PBEsol run on CsCl-type MnRh finished: mean atomic volume = 13.5 Å³/atom [experimental value: volume 14.10 Å³/atom (diffraction)]
MACE-MPA-0+D3(BJ) (machine-learned potential) run on PNO2F6 in C2/m, +1% biaxial strain in the (001) plane finished: mean atomic volume = 13.1 Å³/atom
PBEsol run on Hf3PN in Cmcm finished: mean atomic volume = 15.0 Å³/atom
AM05 run on alpha-AuTi finished: mean atomic volume = 16.4 Å³/atom [experimental value: AuTi (Pm-3m): volume 17.23 Å³/atom (diffraction)]
vdW-DF2 run on BiBr3 in P21/c, -0.5% uniaxial strain along [010] finished: mean atomic volume = 36.7 Å³/atom [experimental value: unstrained BiBr3 (C2/m): volume 36.37 Å³/atom (diffraction)]
EAM (force field) run on hexagonal Co3Cu in P63/mmc, hexagonal finished: mean atomic volume = 11.3 Å³/atom
LDA run on tetragonal BCo2 in I4/mcm, tetragonal, +2.4% (001) biaxial strain finished: mean atomic volume = 8.3 Å³/atom [experimental value: unstrained BCo2 (I4/mcm): volume 8.85 Å³/atom (diffraction)]
r2SCAN+rVV10 run on tetragonal AsLaPd in I41md, tetragonal finished: mean atomic volume = 22.5 Å³/atom
r2SCAN run on monoclinic GePtTa in P21/m, monoclinic finished: mean atomic volume = 16.2 Å³/atom
PBEsol run on trigonal Co2Mo3NiSi3 in P3m1, trigonal, +1% uniaxial deformation along [1-100] finished: mean atomic volume = 14.0 Å³/atom
vdW-DF2 run on SrSnS3 in Pm-3m finished: mean atomic volume = 28.7 Å³/atom
r2SCAN run on trigonal As6MoTaW4 in P3m1, trigonal finished: mean atomic volume = 17.7 Å³/atom
PBEsol run on Au3Ni4 in C2/m, spins ferromagnetic finished: mean atomic volume = 13.2 Å³/atom
BEEF-vdW run on HfV5 in Cmmm finished: mean atomic volume = 15.0 Å³/atom
MACE-MPA-0+D3(BJ) (machine-learned potential) run on ScCl3 in Pmmn finished: mean atomic volume = 24.6 Å³/atom [experimental value: ScCl3 (R-3): volume 26.11 Å³/atom (293 K, diffraction)]
r2SCAN run on tetragonal AgAu3Pd20 in I4/mmm, tetragonal, +1.6% uniaxial deformation along [110] finished: mean atomic volume = 15.4 Å³/atom
PET-MAD-S 1.6 (machine-learned potential) run on hexagonal O3PdSr in P63/mmc, hexagonal finished: mean atomic volume = 13.4 Å³/atom
PBEsol run on monoclinic Ge3MoSiV in Cm, monoclinic finished: mean atomic volume = 14.2 Å³/atom
r2SCAN run on orthorhombic SSn5Te4 in Imm2, orthorhombic, pressurized to 6 GPa finished: mean atomic volume = 27.9 Å³/atom
PBEsol run on trigonal CdO6TeTi in P-31c, trigonal finished: mean atomic volume = 12.3 Å³/atom
PBEsol run on orthorhombic AgLa2Ni2 in Cmmm, orthorhombic finished: mean atomic volume = 21.0 Å³/atom
r2SCAN run on tetragonal LuPb in I41/amd, tetragonal finished: mean atomic volume = 26.6 Å³/atom
r2SCAN+D3(BJ) run on Ti2Pt3S3Se7 in P3m1, at 1 GPa finished: mean atomic volume = 20.3 Å³/atom
MACE-MPA-0 (machine-learned potential) run on SnGeSeTe in R3m, -1% biaxial strain in the (10-10) plane finished: mean atomic volume = 28.3 Å³/atom